Computed values

[HSE06 hybrid DFT] Zn8SeS3Te4 in C2 (remark: doubtful: it includes the strain energy of another functional's geometry): formation energy = -0.73 eV/atom
[DFT (PBEsol)] MnNi3Cu3 intermetallic in I4mm: average volume per atom = 11.0 A^3/atom
[r2SCAN meta-GGA] copper zinc oxide (Cu6ZnO8) in Fm-3m, -1% uniaxial strain along [111]: average volume per atom = 12.2 A^3/atom
[DFT (PBEsol)] potassium zirconium fluoride (K2ZrF6) in P-62m: formation energy = -3.39 eV/atom
[HSE06 hybrid DFT] Mg3Mn3Se2Te4 in P3m1 (remark: doubtful: it includes the strain energy of another functional's geometry): formation energy = -0.97 eV/atom
[HISS] Zr2OsCo intermetallic in R-3m, +1.5% biaxial strain in the (110) plane (remark: not the ground state): mean density of states in a window of roughly ±0.4 eV centred on EF = 0.378 states/eV per atom, largest local spin magnetic moment μ_spin = 1.868 μ_B
[DFT-LDA] ordered HgSe0.75S0.25 in Cm (remark: doubtful: it includes the strain energy of another functional's geometry): formation energy = -0.14 eV/atom
[mBEEF] CaAsP in Pna21: calculated energy band gap = 1.60 eV
[vdW-DF-C09] zirconium telluride (Zr5Te4) in I4/m, +1.6% biaxial strain in the (001) plane, other dimensions held: calculated energy band gap = 0.00 eV
[SevenNet-l3i5 (machine-learned potential)] Cd5ZnSe5Te in Pmm2: average volume per atom = 29.8 A^3/atom
[DFT (PBEsol)] 87R-SiC in R3m, +0.75% uniaxial strain along [1-100]: average volume per atom = 10.4 A^3/atom; vs expt.: unstrained SiC (R3m): volume 10.34 Å³/atom (diffraction)
[N12] FePt2Ag intermetallic in P4/mmm, on the lattice of FePt2Zn: orbital contribution to the magnetic moment of the most magnetic element = 0.047 μ_B